DFT results

Task: estimate the LAK result for HfNb₅C₃N₃ (space group No. 156).
Answer: density of states within about 0.4 eV of the Fermi level 0.298 states/eV per atom

Task: estimate the PBEsol result for Sr₂Co₂O₅ (space group No. 8).
Answer: density of states within about 0.4 eV of the Fermi level 0.606 states/eV per atom, spin polarisation near the Fermi level -50.62 % and largest spin moment on one atom 1.946 μB
Experimentally, SrCoO2.5 (Ima2) has an ordered moment of 3.12 μB (for Co, give or take 0.13, the larger of two, on the octahedral site, at 10 K, by neutron diffraction, on a powder).